DFT results

1. NaLi11Cu5AgSn6 [P3m1, #156]: DFT-r2SCAN modulus of rigidity (G) 31 GPa, modulus of elasticity 79 GPa
2. Hf3NiPt2 [Pnma], (103) surface, no spin: DFT-r2SCAN work function Φ 3.3 eV
3. LaZnPO [P4/nmm], (102) surface: DFT-r2SCAN surface energy γ 0.7 J m⁻²
4. AlNbO3(012) [P21, #4]: DFT-r2SCAN (remark: may be polar) surface energy γ 1.8 J m⁻²
5. Cs2PdGeO4(101) [P42/m, #84]: DFT-r2SCAN surface energy γ 0.3 J m⁻²
6. Pb8Tb18CoI18 [P-3m1, #164]: r2SCAN+rVV10 heat of formation -1.2 eV/atom
7. Sn2GeF6 [P-1, #2]: DFT-HSE06 calculated band-gap energy 4.3 eV
8. tetragonal molybdenum monoboride(112): DFT-r2SCAN work function Φ 4.8 eV
9. ZrFeCo(001) [Imma, #74]: DFT-r2SCAN surface energy γ 2.4 J m⁻²
10. Sc2TiB5(010) [Cmcm, #63]: DFT-r2SCAN surface energy γ 2.2 J m⁻²
11. L-SbOF [Pnma]: rev-vdW-DF2 ρ 4.91 g/cm^3
12. Ba3Ta2O7 [I4/mmm, #139]: DFT-r2SCAN calculated band-gap energy 0.0 eV
13. bixbyite aluminum oxide [Ia-3, #206], ion: Cu, by: interstitial, directions: 1: a search for hops corrected in HSE06 (with a learned potential, which alone relaxed some or all structures) HSE06 migration barrier of interstitial Cu along the lowest-energy path 1.84 eV
14. LaPaB4C2 [R-3m, #166]: DFT-r2SCAN net magnetic moment μ 0.0 Bohr magnetons per atom
15. ZnRh4O8 [Imm2, #44]: DFT-HSE06 (remark: the magnetic order is undecided) maximum local magnetic moment 0.29 μB, μ0M 0.15 T
16. NH4CuAl2(NH3)F8 [P1]: r2SCAN+rVV10 EST(h⁺) 2.08 eV, hole polaron level above the VBM 3.83 eV
17. Ba6Mg2Bi [P-62m, #189]: r2SCAN+rVV10 (remark: the magnetic order is undecided) net magnetic moment μ 0.0 Bohr magnetons per atom
18. titanium ditelluride (TiTe2) [P-31c, #163]: r2SCAN+rVV10 barrier height for layer gliding 0.38 meV/Å², barrier height for layer gliding (at the higher-barrier gap where there are two) 0.38 meV/Å²
19. ordered CsTe0.75Se0.25 [P2/m, #10]: G0W0@r2SCAN (with r2SCAN's spin-orbit coupling added) calculated Eg^dir (G0W0+SOC) 2.61 eV, calculated energy of the minimum direct gap above Eg in G₀W₀ with SO coupling 0.07 eV
20. Li3VO4 [I-42m], (110) surface: DFT-r2SCAN surface energy γ 0.9 J m⁻²
21. Hf4As8O27 [P1, #1]: DFT-r2SCAN modulus of rigidity (G) 24 GPa, modulus of elasticity 51 GPa
22. Zn26CrO27 [Fm-3m, #225]: r2SCANh volume 10 Å³/atom
23. SrB2Se4 [Cccm, #66]: DFT-r2SCAN net magnetic moment μ 0.0 Bohr magnetons per atom
24. AgMgInSe3 [Cm, #8]: r2SCAN+rVV10 ρ 4.94 g/cm^3, energy relative to competing phases 24 meV atom⁻¹, crystal binding energy relative to isolated atoms 3.41 eV/atom
25. Na2PaBr6 [Pnnm, #58]: DFT-HSE06 calculated band-gap energy 3.4 eV
26. TaSi2P4(0001) [P63/mmc, #194]: DFT-r2SCAN surface energy γ 0.0 J m⁻²
27. ordered In0.25Ga0.75BO3 [C2/c, #15]: r2SCAN+rVV10 splitting between the lowest and next conduction bands at the conduction band minimum 0.93 eV, smallest separation ΔE_min to the next band for near-edge hole states 0.00 eV, hole effective mass in the lightest direction 2.87 m_e, effective hole mass mh* along the direction of largest mass 16.81 m_e, absolute VBM offset between spin channels 0.00 eV, splitting between the top two valence bands at the VBM 0.22 eV
28. TmHfN2(100) [Fd-3m, #227]: DFT-r2SCAN work function Φ 1.7 eV
29. GdW17S36 [P-6m2, #187]: r2SCAN+rVV10 ρ 7.40 g/cm^3, energy relative to competing phases 81 meV atom⁻¹, crystal binding energy relative to isolated atoms 5.67 eV/atom, total density of states (TDOS) at EF 0.12 per eV per atom
30. Sr2CaAlO4F [Ima2, #46]: an estimate of Ce³⁺'s light (PBEsol ΔSCF and a learned potential's force constants) estimated Ce³⁺ Stokes shift 0.17 eV, est. emission FWHM per band (Ce³⁺ doublet, 300 K) 169 meV
31. Th3GeO8 [I-42m, #121]: DFT-HSE06 calculated band-gap energy 5.7 eV
32. NdB3C3 [R-3c, #167]: DFT-r2SCAN volume 12 Å³/atom